Calculated properties

CHo5Si3 [P63/mcm, no. 193]; r2SCAN meta-GGA; formation energy per atom -0.74 eV atom⁻¹
B6Co12Nd [R-3m, no. 166]; r2SCAN meta-GGA; shear modulus 122 GPa; elastic modulus 307 GPa
rock-salt hafnium nitride; r2SCAN+rVV10; ρλ 6.5 10⁻¹⁶ Ω m²; resistivity–mean free path product along the most favorable axis 6.5 10⁻¹⁶ Ω m²; resistivity–mean free path product along the least favorable axis 6.5 10⁻¹⁶ Ω m²; transport spin polarisation Pt (negative for minority spin) 0.00 %
O4TaTi [I41md, no. 109]; r2SCAN meta-GGA; cell volume per atom 11.3 A^3/atom
CeB4 [P4/mbm], (201) surface; DFT (PBEsol); work function 3.43 eV
Au5Pb [F-43m, no. 216]; r2SCAN+rVV10; net magnetization 0.00 μB per atom
Bi5O12Sm3 [P1, no. 1]; HSE06 hybrid DFT (remark: 4f moments left out); net magnetization 0.00 μB per atom
BaIn2Pt3 [P6/mmm, no. 191]; r2SCAN meta-GGA; formation energy per atom -0.66 eV atom⁻¹
MnO6Si2Zn [C2/c, no. 15], (110) facet; r2SCAN+U; E_surf 0.90 J m-2
Tl2SnCl4F2 [I4/mmm]; HSE06+D3; net magnetization 0.00 μB per atom
Y2Ti3O9 [Pnma], (010) surface; r2SCAN meta-GGA; E_surf 1.22 J m-2
Pd8Pt7OsF48 [R-3]; r2SCAN0 (remark: the magnetic order is undecided); net magnetization 0.16 μB per atom
CoGa2Gd [Cmmm, no. 65]; BEEF-vdW (remark: the magnetic order is undecided); maximum magnetic moment on an individual atom 6.97 μ_B; saturation magnetization 0.00 T; unsigned degree of spin polarisation at EF 0.00 %; E(lowest non-FM order) − E(FM) -5 meV per magnetic atom
Sc5Si4 [Pnma], (101) surface; DFT (PBEsol); work function 3.71 eV
Co5Fe6Mn [Cmmm, no. 65], double counting: fixed, kelvin: 600; r2SCAN+DMFT at 600 K with a fixed double counting; spectral weight on magnetic ions normalised to the total at the poorer edge of the DMFT energy gap, assigned 0 if there is no gap or a broad band sets it 0.00 %
AsGeW [C2/m, no. 12]; r2SCAN+rVV10; crystallographic density Dx 10.97 g/cm³; formation energy with respect to competing phases 33 meV atom⁻¹; energy of cohesion 5.20 eV atom⁻¹; DOS(EF) 0.11 per eV per atom
Lu2O5Zr [Cmcm, no. 63], (110) facet, slab: large; the study of adsorption in HSE06+D4 (starting from r2SCAN's structures); energy of adsorption of fluorine from D4-corrected HSE06 1.157 eV
CuGa5Se8 [P-42m]; r2SCAN+rVV10; formation energy per atom -0.66 eV atom⁻¹
AsIn31O48 [R3, no. 146]; r2SCANh; formation energy per atom -1.79 eV atom⁻¹
AlCsO4Ti [Imm2, no. 44]; the study of doping limits (r2SCAN, against HSE06's band edges); n-type dopability limit below the conduction-band minimum (CBM) 1.21 eV
Cu2InSc2 [P4/mbm, no. 127], (201) facet; r2SCAN meta-GGA; E_surf 1.34 J m-2
Tm2Cu2Pb [Cmmm]; r2SCAN meta-GGA (remark: 4f moments left out); net magnetization 0.00 μB per atom
Y3RuGe3 [C2/m]; r2SCAN meta-GGA; incompressibility 96 GPa
GeMn3Ti2 [P63/mmc, no. 194], (0001) facet; r2SCAN meta-GGA; work function 4.00 eV
Hf2S [P63/mmc], interstitial He; r2SCAN meta-GGA; change in total magnetic moment of the cell on adding one He atom 0.00 μ_B
AsCd2P3Sn2 [C2, no. 5]; r2SCAN+rVV10; cell volume per atom 25.9 A^3/atom
B2CoNb [Pnma, no. 62]; DFT (PBEsol); crystallographic density Dx 7.68 g/cm³; formation energy with respect to competing phases 13 meV atom⁻¹; DOS(EF) 0.42 per eV per atom
LaNiSb2 [P4/nmm, no. 129]; r2SCAN+rVV10; net magnetization 0.00 μB per atom
AlVZn2 [P4/mmm, no. 123]; r2SCAN meta-GGA; cell volume per atom 13.9 A^3/atom
Bi3O2Se3 [I4/mmm, no. 139]; r2SCAN+D4; cell volume per atom 22.6 A^3/atom
Hf2MoO6 [P-1]; r2SCAN+U (remark: the magnetic order is undecided); maximum magnetic moment on an individual atom 1.15 μ_B; saturation magnetization 0.23 T; E(lowest non-FM order) − E(FM) 0.0 meV per magnetic atom
CBTS (BaCu2SnS4) [P3121, no. 152]; HSE06 hybrid DFT; calculated smallest direct gap 1.61 eV [expt.: band gap 1.96 eV (powder)]